First-principles data

Q: What does DFT (r2SCAN) give for the B4Cr3 (121) surface (Immm, #71)?
A: The surface energy is 2.55 J/m².

Task: estimate the r2SCAN+rVV10 result for SbB3O6 (P212121).
Answer: mean surface energy of the equilibrium shape 0.40 J/m², share of the equilibrium shape on its main form of face 62 %, flatness of the equilibrium shape 1.02, elongation of the equilibrium shape 2.09, sphericity of the equilibrium shape 0.82 and formation energy of a 5 nm particle -2.207 eV per atom

Task: estimate the r2SCAN+rVV10 result for LaRbSe4TlY (P2/m, #10).
Answer: density 5.60 g/cm³, energy above competing phases 5 meV/atom and cohesive energy 4.66 eV/atom

Task: estimate the DFT (r2SCAN) result for the O7Pt2Sr3 (100) surface (Cmc21, #36).
Answer: ionization potential 2.92 eV

Task: estimate the DFT (r2SCAN) result for the BaGe2La2ORu2 (001) surface (P4/nmm, #129).
Answer: surface energy 0.40 J/m²

Task: estimate the DFT (r2SCAN) result for the Ni3Sc (021) surface (Pmc21, #26).
Answer: surface energy 2.04 J/m²

Measurements on Dy2O3 (Ia-3) find a shear modulus of 65 GPa (ceramic, 298 K, extrapolated to zero porosity) and a Young's modulus of 170.5 GPa (ceramic, pore-free).
Task: estimate the DFT (r2SCAN) result for Dy2O3 (R-3m, #166) (no spin).
Answer: shear modulus 33.3 GPa and Young's modulus 92.8 GPa

Q: What does hybrid DFT (HSE06) give for N2TeZr2 (P63/mmc, #194)?
A: The volume is 16.5 Å³ per atom.

Q: What does DFT (r2SCAN) give for GaNi3Si5 (Imm2, #44)?
A: The shear modulus is 79 GPa and the Young's modulus is 204 GPa.

Q: What does DFT (r2SCAN) give for Ca4Na6O26S6 (P1, #1)?
A: The volume is 12.7 Å³ per atom.

Q: What does DFT (r2SCAN) give for BEuO3 (P21/m, #11) (remark: the magnetic order is undecided)?
A: The largest atomic moment is 6.00 μB, the magnetisation is 0.00 T and the lead of parallel spins over the best other order is -1 meV per magnetic atom.

Task: estimate the hybrid DFT (HSE06) result for Al8CuLi7O16 (R-3m, #166).
Answer: computed band gap 4.32 eV

Task: estimate the DFT (r2SCAN) result for the CoGeLuO5 (120) surface (Pbam, #55) (no spin) (remark: perhaps lowered by a distortion).
Answer: surface energy 1.82 J/m²

Task: estimate the DFT (r2SCAN) result for the (311) surface of Y2MgSe4 (Fd-3m).
Answer: surface energy 0.68 J/m²

Task: estimate the DFT (r2SCAN) result for Bi7CaO32V8 (P1, #1) (gap: HSE06, wavelength: 589, thickness: 500).
Answer: computed Kane energy of the transition across the least direct gap 0.02 eV

Q: What does r2SCAN+rVV10 give for AsS6Ta3 (P6322, #182)?
A: The density is 7.22 g/cm³, the energy above competing phases is 85 meV/atom, the cohesive energy is 5.66 eV/atom and the states at Fermi level is 0.06 per eV per atom.

Task: estimate the DFT (r2SCAN) result for ReV4 (I4/m, #87).
Answer: bulk modulus 231 GPa

Q: What does the study of a defect in DD-RSH-CAM (with r2SCAN's lattice and size correction) give for interstitial H in Ba2B4Se13 (P21/c)?
A: The defect's donor level by DD-RSH-CAM, below the conduction-band bottom is 1.74 eV, the defect's acceptor level by DD-RSH-CAM, above the valence-band top is 1.09 eV, the defect's deepest level by DD-RSH-CAM, from the nearer band edge is 1.09 eV and the formation energy of interstitial H⁺ at the valence-band top, from H2 gas, by DD-RSH-CAM is 0.30 eV.

Experiment gives Bi2S3 (phase not stated) a band gap of 1.3 eV (direct, approximate).
Task: estimate the r2SCAN+rVV10 result for Bi2S3 (P-3c1, #165).
Answer: computed band gap 1.17 eV

Q: What does hybrid DFT (HSE06) give for Cs2O3W (Immm, #71)?
A: The computed band gap is 0.00 eV.

Q: What does HSEsol give for Hf2O6Ti (C2/c, #15)?
A: The computed least direct gap is 5.06 eV, the computed band gap with spin-orbit coupling is 5.04 eV, the density is 8.59 g/cm³ and the energy above competing phases is 51 meV/atom.

Q: What does r2SCAN+rVV10 give for BeIn2Li2Mg3Te8 (C2, #5)?
A: The volume is 31.4 Å³ per atom.

Q: What does DFT (r2SCAN) give for the (010) surface of SmAu4Si2 (Cmmm)?
A: The work function is 4.30 eV.

Experimentally, Ca5Si3 (I4/mcm) has a formation enthalpy of -442.4 kJ/mol (powder, 298 K, Knudsen effusion mass spectrometry and microbalance).
Task: estimate the DFT (r2SCAN) result for Ca5Si3 (I4/mcm, #140).
Answer: energy of formation -0.56 eV per atom

Task: estimate the DFT (r2SCAN) result for Cu6O8Pt (Immm, #71).
Answer: bulk modulus 133 GPa

Q: What does DFT (r2SCAN) give for Al8N8Sn5 (P3m1, #156)?
A: The energy of formation is -1.17 eV per atom.

Task: estimate the DFT (r2SCAN) result for Ac4O5S3Sr2 (R-3m, #166).
Answer: density 6.74 g/cm³ and cohesive energy 6.11 eV/atom

Q: What does r2SCAN+rVV10 give for the Li3NaSe3TeTi (101) surface (P21, #4)?
A: The surface energy is 0.32 J/m².

Q: What does r2SCAN+rVV10 give for O6SbTiY (P312, #149)?
A: The density-of-states mass of the electrons is 1.27 mₑ, the density-of-states mass of the holes is 14.13 mₑ, the electrons' least distance to the next band, among the states near their edge is 0.60 eV, the electron mass in the lightest direction is 0.87 mₑ, the electron mass in the heaviest direction is 3.49 mₑ and the distance from the electrons' edge to the other spin's is 0.00 eV.

Q: What does DFT (r2SCAN) give for the (001) surface of YAlO3 (C2/c)?
A: The semilocal electron affinity is 1.14 eV and the semilocal ionisation energy is 7.12 eV.

Task: estimate the r2SCAN (on a learned potential's structures, which DFT didn't relax again where its forces were small, with any size correction from that potential's own relaxations) result for orthorhombic GaLaO3 (ion: O, by: vacancy, directions: 3) (remark: here with no correction for the supercell's size).
Answer: migration barrier for O by vacancies in all three directions 0.44 eV

Q: What does DFT (r2SCAN) give for RbSc2B2O2 (P-6m2)?
A: The net moment is 0.00 μB per atom.